DFT results

| Crystal | Space group | experiment | Theory | Result |
|---|---|---|---|---|
| Rh₃PdHg₄Tl₂ | No. 140 | - | r2SCAN meta-GGA | calculated VBM–CBM gap 0.00 eV |
| Tl₂VF₅ | No. 123 | - | r2SCAN+U | density ρ 6.08 g/cc; E_hull (compound itself excluded from the hull) 19 meV/atom |
| Li₃CuO₂ | No. 72 | - | GGA-PBEsol | mean linear thermal expansion coefficient at 300 K (full QHA, PBEsol) 21.8 ×10⁻⁶ K⁻¹; fraction of the positive thermal expansion canceled by negative-Grüneisen modes at 300 K (PBEsol) 0.0 % |
| rock-salt ScN | No. 225 | bulk modulus = 221 GPa (powder, synchrotron XRD in a diamond anvil cell to 53.9 GPa) | r2SCAN meta-GGA | bulk modulus 213 GPa |
| LiAlTe₂ | No. 156 | - | r2SCAN meta-GGA | density ρ 3.95 g/cc; E_hull (compound itself excluded from the hull) 148 meV/atom; cohesive energy per atom 3.14 eV per atom |
| Rb3(OH)3·2H2O | Pm | - | GGA-PBEsol | ΔHf -1.31 eV per atom |
| Eu₃BN₂Cl₃ | No. 5 | - | r2SCAN+U, with Eu²⁺ and U = 5 eV | position of the lowest unoccupied 4f level (r2SCAN+U) 10.6 eV; uppermost filled 4f level position calculated with r2SCAN + Hubbard U 0.4 eV |
| NaCl-type CdS | - | - | GGA-PBE | net spin moment 0.00 Bohr magnetons per atom |